At the HSE06 level, Ni substituting for Pt in PtAs in P-3m1 (1 in every 18 substituted) (remark: doubtful: it includes the strain energy of another functional's geometry) shows a substitution energy of 0.82 eV. According to GGA-PBEsol, a neutral Hf vacancy (site 1 of 2) in Hf2ZrN2 in R3m (35-atom cell) (remark: doubtful: the average over energy may be far from the value at the Fermi level itself, and can even change the other way) has a density of states within about 0.4 eV of the Fermi level of 0.576 states/eV per atom. According to HSE06, P substituting for N in anti-ReO3-type trisodium nitride (1 in every 8 substituted) (remark: doubtful: it includes the strain energy of another functional's geometry) has a substitution energy of -1.75 eV. At the GGA-PBEsol level, Mn substituting for W in monoclinic zinc tungsten oxide (1 in every 4 substituted) shows a net spin moment of the cell of 1 μB and a largest spin moment on one atom of 0.871 μB. According to HISS, a (100)-oriented surface of zinc tantalate (ZnTa2O6) in Imm2 (8.4 Å slab) has an ionization energy of 8.54 eV. According to HSE12s, Co substituting for Rh (next to 2 Rh and 6 Sn) in Rh3Sn4 in R-3m (1 in every 12 substituted) has a density of states within about 0.4 eV of the Fermi level of 0.353 states/eV per atom. At the GGA-PBEsol level, a (001)-oriented K5HBr4 surface in I4/mmm (16.0 Å slab) shows an ionization energy of 4.43 eV. According to r²SCAN, In3Ga4P4As3 in R3m has a lattice constant a of 4.053 Å and a lattice constant c of 69.83 Å. According to r²SCAN, NaSr4B3N6 in Im-3m has a volume of 15.3 Å³ per atom. In experiments on it, the volume is 15.48 Å³/atom (diffraction). At the MS2 level, Sr substituting for La in Mg2LaAs2 in P-3m1 (1 in every 9 substituted) shows a density of states within about 0.4 eV of the Fermi level of 0.320 states/eV per atom. At the r2SCAN+rVV10 level, neutral antisite Si on the Pd sublattice (next to 4 Ge, 4 Ni, 4 Pd and 1 Si) in Pd2Ni2GeSi in P4mm (24-atom host supercell) shows a density of states within about 0.4 eV of the Fermi level of 0.336 states/eV per atom. At the HSE06 level, a (110)-oriented NaCaP surface in F-43m (9.5 Å slab) shows a computed smallest direct gap of 2.165 eV. At the HSE06 level, a (001)-oriented Mg5Pt6Al surface in Immm (6.2 Å slab) shows a computed band gap of 0.00 eV. At the r²SCAN level, a (100)-oriented K3BiO4 surface in P-1 (12.1 Å slab) shows an electron affinity of 2.82 eV. At the r²SCAN level, a (11-20)-oriented Zr4ZnInC2 surface in P-6m2 (5.0 Å slab) shows a work function of 3.32 eV. According to HISS, a nanosheet of TiP2O6F2 in P-3m1 (2-layer) has a computed band gap of 4.98 eV. At the GGA-PBEsol level, a neutral Pd vacancy (site 2 of 4) in Ca2MnPd9 in P4/mmm (24-atom cell, from the pure elements) shows a formation energy of 0.97 eV. According to optB88-vdW, La2CuGa4Al3 in C222 has a density of states within about 0.4 eV of the Fermi level of 0.297 states/eV per atom. At the DD-r2SCANH level, S substituting for Se (site 1 of 4) in ordered Mg0.25Cd0.75Se in P3m1 (1 in every 16 substituted) shows a computed widest gap near the Fermi level of 2.428 eV and a computed gap between filled and empty levels of 2.428 eV. At the r²SCAN level, a neutral Ga vacancy (site 4 of 4) in Ga2AlP3 in Pm (24-atom cell) shows a mean outward shift of the defect site's first shell of neighbours of -0.002 Å and a largest shift of a host atom of 0.094 Å. At the N12 level, the (001) surface of Hf2IrPd in Cmcm (8.6 Å film) (remark: doubtful: it includes the strain energy of another functional's geometry) shows a surface energy of 1.97 J/m². At the GGA-PBEsol level, In substituting for Al (11-fold site) in Ba7Al13 in P-3m1 (1 in every 26 substituted) shows a density of states within about 0.4 eV of the Fermi level of 0.488 states/eV per atom. According to r²SCAN, a (001)-oriented TiPd2 surface in I4/mmm (4.3 Å slab) has a mean distance to the nearest neighbour of 2.716 Å, a distance between the film's outermost nuclei of 2.913 Å and a shortest distance between two atoms of 2.716 Å. According to LDA, P substituting for N in LaZrNO2 in Pnma (1 in every 8 substituted) (remark: doubtful: it includes the strain energy of another functional's geometry) has a substitution energy of 2.82 eV.